First-principles data

According to r2SCAN, LiGaGeO₄ (space group P4₁22, No. 91) (temperature: 300) has a lattice thermal conductivity in its best direction at 300 K by the Boltzmann equation in r2SCAN of 13.59 W/(m K), a mean lattice thermal conductivity with one isotope of each element at 300 K by the Boltzmann equation in r2SCAN of 13.47 W/(m K), a share of the heat-carrying phonons' scattering that is by four-phonon collisions at 300 K by the Boltzmann equation in r2SCAN of 3.0 %, a free path beyond which half of the heat is carried at 300 K by the Boltzmann equation in r2SCAN of 109.4 nm, a lattice thermal conductivity along a at 300 K by the Boltzmann equation in r2SCAN of 13.14 W/(m K) and a lattice thermal conductivity along b at 300 K by the Boltzmann equation in r2SCAN of 13.14 W/(m K). According to r2SCAN, Hf8Ti3Ta5Al12 (space group P6mm) has a density of 9.41 g/cm³, an energy above competing phases of -3 meV/atom, a cohesive energy of 5.72 eV/atom and a states at Fermi level of 0.42 per eV per atom. According to Boltzmann equation in r²SCAN, beta-yttrium disilicate (temperature: 300) has a mean lattice thermal conductivity at 300 K by the Boltzmann equation in r2SCAN of 8.26 W/(m K), a lattice thermal conductivity in its worst direction at 300 K by the Boltzmann equation in r2SCAN of 5.93 W/(m K), a ratio of the best direction's lattice thermal conductivity to the worst's at 300 K by the Boltzmann equation in r2SCAN of 1.79, a mean width of the phonons, as a share of their frequency, at 300 K by the Boltzmann equation in r2SCAN of 1.77 % and a share of the lattice thermal conductivity that is tunnelling between modes at 300 K by the Boltzmann equation in r2SCAN of 3.53 %. Experimentally, it has a thermal conductivity of 5.4 W/(m K) (295 K). According to r²SCAN, at 300 K with vibrations, LuYCo₄ (space group Immm, No. 71) has a volume at 300 K with vibrations by r2SCAN of 17.22 Å³ per atom.